{"formula": "CdK2Rb2Sb2", "sg": "R-3m, no. 166", "xc": "GGA-PBEsol", "computed smallest direct gap [eV]": 0.883}
{"formula": "Ga5LaPd", "sg": "P4/mmm, no. 123", "xc": "GGA-PBEsol", "lowest optical phonon at the zone centre (negative if imaginary) [cm⁻¹]": 60.24, "resistivity from phonons at 300 K (in the basal plane) [μΩ cm]": 21.95, "resistivity from phonons at 300 K (along c) [μΩ cm]": 37.34, "electron-phonon coupling constant λ": 0.714, "electrons' mean free path at 300 K [nm]": 5.164}
{"formula": "GaNi2Ti3", "sg": "P4/mmm, no. 123", "xc": "r²SCAN", "density [g/cm³]": 6.488, "mean distance to the nearest neighbour [Å]": 2.609, "lattice constant a [Å]": 2.875, "lattice constant c [Å]": 10.24, "mean distance from the Ni site to its 8 nearest neighbours [Å]": 2.591}
{"formula": "LiTa3O8", "sg": "C2/c", "xc": "HSE06+BSE", "binding energy of the lowest direct exciton [eV]": 0.519, "refractive index at 589 nm with excitons": 2.319}
{"formula": "SeTl2", "sg": "P-3m1, no. 164", "xc": "vdW-DF-cx", "computed band gap [eV]": 0.0}
{"formula": "1T-NbSe2", "case": "4 GPa", "xc": "rVV10", "lowest optical phonon at the zone centre (negative if imaginary) [cm⁻¹]": 148.0}
{"formula": "InKS", "sg": "Pnma, no. 62", "xc": "PET-OMAD-S (machine-learned potential)", "volume [Å³ per atom]": 27}
{"formula": "Zn3Zr", "sg": "P63/mmc, no. 194", "xc": "HSE", "density of states within about 0.2 eV of the Fermi level [states/eV per atom]": 0.346}
{"formula": "Au2GeSTe2", "sg": "P3m1, no. 156", "xc": "HSE", "formation energy [eV per atom]": 0.1}
{"formula": "SbScSe", "sg": "P4/nmm, no. 129", "xc": "rev-vdW-DF2", "computed band gap [eV]": 0.0}
{"formula": "NbPt2S6Se2Ta", "sg": "Cm, no. 8", "case": "(001)-plane biaxial strain: -4.5%", "xc": "GGA-PBEsol", "computed band gap [eV]": 0.0}
{"formula": "Ca2IrLa2", "sg": "P4/mmm, no. 123", "xc": "vdW-DF-C09", "density of states within about 0.2 eV of the Fermi level [states/eV per atom]": 0.789}
{"formula": "As6Cu2GePb3", "sg": "P1, no. 1", "xc": "BEEF-vdW", "density of states within about 0.4 eV of the Fermi level [states/eV per atom]": 0.243}
{"formula": "Si3Sn", "sg": "P-4m2, no. 115", "xc": "r²SCAN", "volume [Å³ per atom]": 23}
{"formula": "Ga4LuY3", "sg": "Cm, no. 8", "xc": "MACE-MPA-0 (machine-learned potential)", "formation energy [eV per atom]": -0.7}
{"formula": "CaTiPt2Ge", "sg": "I-4m2", "xc": "LDA", "density of states within about 0.2 eV of the Fermi level [states/eV per atom]": 0.700}
{"formula": "Au2Br2CsF4Rb", "sg": "Cm, no. 8", "xc": "r²SCAN", "remark": "doubtful: it relaxed to a cell whose proportions differ from the given one's by over 8%", "lowest optical phonon at the zone centre (negative if imaginary) [cm⁻¹]": 24.77, "mean electronic relative permittivity": 2.684, "long-wavelength refractive index (mean over directions)": 1.638}
{"formula": "HfSe6SnTa", "sg": "P3m1, no. 156", "xc": "HSE03", "computed band gap [eV]": 0.0}
{"formula": "PtTe2", "sg": "Pnnm", "xc": "r²SCAN", "lowest optical phonon at the zone centre (negative if imaginary) [cm⁻¹]": 34.91}
{"formula": "AlGaO8Ta2", "sg": "Cm, no. 8", "xc": "GGA-PBEsol", "shear modulus (Hill average) [GPa]": 74.00, "Young's modulus (Hill average) [GPa]": 196.6, "Poisson's ratio (Hill average)": 0.329, "longitudinal speed of sound in a polycrystal [km/s]": 6.580, "transverse speed of sound in a polycrystal [km/s]": 3.324}
{"formula": "marcasite-type N2Ru", "xc": "r²SCAN", "lattice constant a [Å]": 4.065, "lattice constant b [Å]": 4.888, "lattice constant c [Å]": 2.711, "density [g/cm³]": 7.959, "mean distance to the nearest neighbour [Å]": 1.574, "measured": "a = 4.073, b = 4.888, c = 2.707 Å (on the paper's own axes)"}
{"formula": "MoWN2", "sg": "P-6m2", "case": "on the lattice of ZrWN2", "xc": "HSE", "computed band gap [eV]": 0.0}
{"formula": "Ga7P3N2Sb2", "sg": "R3m", "xc": "PET-OMat-S (machine-learned potential)", "elastic constant C11 [GPa]": 73.49, "elastic constant C12 [GPa]": 58.83, "elastic constant C13 [GPa]": 56.47, "elastic constant C33 [GPa]": 126.2, "elastic constant C44 [GPa]": -24.04}
{"formula": "O4Sb2Sr", "sg": "C2/m, no. 12", "xc": "rVV10", "mean electron effective mass [electron masses]": 0.84}